According to r2SCAN, zinc-blende WN (P = 8 GPa) (remark: doubtful: it includes the strain energy of another functional's geometry) has an enthalpy difference with respect to the WC-type structure of 437.1 meV atom⁻¹.
At the Stillinger-Weber (force field) level, Cd5Zn2SSe6 [R3m, rhombohedral] shows a stiffness matrix element C44 of 26.75 GPa, a VRH Poisson's ratio of 0.272, a longitudinal acoustic velocity (polycrystalline average) of 4.264 km s⁻¹, a polycrystalline transverse sound velocity of 2.388 km s⁻¹ and a Debye characteristic temperature from elastic data of 268.0 K.
At the PBEsol level, WCrO6 [P4cc, tetragonal] shows a formation energy from the elements of -1.8 eV/atom.
At the LAK level, Ta2N [P63/mmc, hexagonal] (remark: doubtful: it includes the strain energy of another functional's geometry) shows a formation energy from the elements of -0.7 eV/atom. Measurements on Ta2N (phase not stated) find a formation enthalpy of -270.9 kJ/mol (298 K).
At the PBEsol level, a 2D sheet of Bi2S3 (biaxial strain ε_∥ = -1%) shows a valence band maximum below the vacuum level of 5.8 eV.
According to PBE, TbFe4Sb8 [I4/mmm, tetragonal] has a formation energy from the elements of 0.2 eV/atom.
At the PBE+D3(BJ) level, Al4Te2SeS [P31m, trigonal] shows a m_e* of 0.54 m_e.
At the HSE06 level, CrAlO2Cl2 [Pmm2, orthorhombic] ([010] axis strained uniaxially by +3%) shows a net magnetic moment μ of 0.5 μ_B/atom.
According to MACE-MPA-0 (machine-learned potential), RhAl7 [Pmmm, orthorhombic] has a formation energy from the elements of -0.2 eV/atom.
At the PW91 level, BCT-ZnO ([001] axis strained uniaxially by +2%) shows a calculated electronic band gap of 0.8 eV. As measured, unstrained ZnO (phase not stated) has a band gap of 3.2 eV (probably optical gap).
At the SCAN level, PtPdNi2 [I4/mmm, tetragonal] (at the lattice parameters of CoPdNi2) shows a mean density of states in a window of roughly ±0.2 eV centred on E_F of 1.033 states/eV per atom, a mean Fermi speed of 3.453 10⁵ m/s, a spin polarization near the Fermi level of -65.38 % and a largest local magnetic moment (spin contribution) of 0.890 μ_B.
According to PBE, Sc2InGaO6 [R3] (-2.25% biaxial strain in the (0001) plane) has a m_e* of 0.53 m_e.
At the GFN1-xTB (tight binding) level, Sn5Ge7Si4 [P3m1, trigonal] ([1-100], [11-20] shear strain component = +1.5%) shows an E_strained − E_unstrained of 0.174 meV atom⁻¹ and a shearing stress of 0.266 GPa.
At the PBE level, a 2D sheet of TaWS4 (uniaxial Δa/a_0 = +3%, with a the shortest lattice vector) shows a work function of 5.8 eV.
According to PET-OMAD-S+D3(BJ) (machine-learned potential), ferroelectric LiTaO3 [R3c] has a cell volume per atom of 10 A^3/atom. When LiTaO3 (R3c) is measured, the volume is 10.56 Å³/atom (diffraction).
At the r²SCAN+D3(BJ) level, CdAlS2Cl [P2/m, monoclinic] (P = 4.5 GPa) shows a m_e* of 0.33 m_e.
According to GW (G0W0@PBE), GeSiO4 [Cmmm, orthorhombic] has a calculated minimum vertical band gap of 5.545 eV.
At the r2SCAN level, KLiMn3O6 [C2, monoclinic] (P = 12 GPa) shows a largest local magnetic moment (spin contribution) of 3.564 μ_B.
At the PBEsol+SOC level, L12 MgAg3 [Pm-3m] shows a mean density of states in a window of roughly ±0.2 eV centred on E_F of 0.286 states/eV per atom and a mean Fermi speed of 12.51 10⁵ m/s.
At the PBE level, ε-FeSi-type NiSi shows a mean density of states in a window of roughly ±0.2 eV centred on E_F of 0.344 states/eV per atom.
According to PBE, B2 MnAu has a theoretical density of 12.78 g/cm³, a mean NN distance of 2.770 Å, a lattice constant a of 3.199 Å and an average distance from the Au site to its 8 nearest neighbors of 2.770 Å. In experiments on it, a = 3.255 Å (β, CsCl type).
According to PBEsol, Cu2CaSnSe4 [I-42m] has an incompressibility of 55 GPa.
At the PBE level, GaAlS3 [R-3, rhombohedral] shows a cell volume per atom of 18 A^3/atom.
According to optB88-vdW, GeSnSSe [R3m, rhombohedral] has a Debye characteristic temperature from elastic data of 231.2 K.